First-principles data

Calculations on tetragonal hafnium dioxide with HSE06 yield a computed direct band gap of 6.45 eV. In the lab, HfO2 (monoclinic, P21/c) shows a smallest direct gap of 5.61 eV (powder, 300 K, diffuse reflectance).

With r2SCAN+rVV10, we obtain for K2SrCdSb2 (space group Pmc21) a computed direct band gap of 0.71 eV.

With HSEsol, we obtain for KLaTe2 (space group R-3m) a computed direct band gap of 2.74 eV, a crystal density of 4.74 g cm⁻³ and a formation energy ΔEcp relative to the most competing phases of -70 meV per atom.

Calculations on zinc pyroarsenate (space group C2/m, #12) with HSE06 yield a computed direct band gap of 4.68 eV.

Calculations on BaLaCuFeO5 (space group Pmmm, #47) with r2SCAN+U yield a computed direct band gap of 1.29 eV.

Calculations on ThXeO4F4 (space group F-43m, #216) with HSE06 yield a computed direct band gap of 3.03 eV.

With HSE06, we obtain for Na3MgNbO5 (space group P2/c, #13) a computed direct band gap of 4.53 eV.

Calculations on Fe3UO6 (space group R-3, #148) with HSE06 yield a computed direct band gap of 0.94 eV.

With r2SCAN, we obtain for HfZr2Ir3Sb3 (space group P3m1, #156) a computed direct band gap of 1.77 eV.

Calculations on Sr2BeH6 (space group Fm-3m, #225) with r2SCANh yield a computed direct band gap of 2.92 eV and a crystal density of 3.30 g cm⁻³.

Calculations on Na2Be(CO3)2 (space group C2, #5) with PBE0 yield a computed direct band gap of 7.31 eV and a crystal density of 2.06 g cm⁻³.

With HSE06, we obtain for Y3BiS6 (space group P21/m, #11) a computed direct band gap of 2.83 eV.

With HSE06, we obtain for Ca2C (space group Fm-3m, #225) a computed direct band gap of 0.82 eV.

Calculations on SrCaCu4S4 (space group P21/m, #11) with HSE06 yield a computed direct band gap of 2.01 eV.

Calculations on CuCdPS4 (space group I-4, #82) with HSE06 yield a computed direct band gap of 3.42 eV.

Calculations on RbAuBr2 (space group I4/mcm) with HSE06 yield a computed direct band gap of 4.30 eV.